Simulation summary

| crystal | space group | system | method | remark | magnetic moment [μB/atom] | expt. |
|---|---|---|---|---|---|---|
| L21 GaIr₂Mn | - | - | r2SCAN | - | 1.03 | - |
| triclinic PtNi₃Pd₈ | P1 | +1.6% uniaxial strain along [100] | PBEsol | - | 0.45 | - |
| tetragonal Ni₂PdPtFe₆ | P4mm | -3% biaxial strain in the (001) plane | HISS | - | 2.07 | - |
| tetragonal Ag₈Co | I4/mmm | - | r2SCAN | - | 0.22 | - |
| tetragonal PbRh₂Cr | I4/mmm | +2% biaxial strain in the (001) plane | revTPSS | - | 0.00 | - |
| rhombohedral nickel titanate | R32 | -4.5% biaxial strain in the (0001) plane, other dimensions held | r2SCAN | not the ground state | 0.40 | unstrained NiTiO3 (R-3): saturation moment per atom = 0.446 μB (in a saturating field, 1.5 K, pulsed-field magnetisation) |
| monoclinic Al₂PtNiCo₃Ti₃ | Cm | -3.6% uniaxial strain along [010] | BEEF-vdW | - | 0.18 | - |
| tetragonal MnScAsO | P4/nmm | spins 90° spiral | LDA | doubtful | 0.00 | - |
| orthorhombic Cr₂OSeBr₂ | Pmmn | at 1 GPa | mBEEF | - | 1.00 | - |
| tetragonal NiPd₂ | I4/mmm | spins ferromagnetic | PBEsol+SOC | - | 0.48 | - |
| rhombohedral iron(III) bromide | R-3 | - | r²SCAN+rVV10 | - | 0.00 | - |
| tetragonal Mo₂Mn₅ | I4/mmm | - | r²SCAN+SOC | doubtful | 2.20 | - |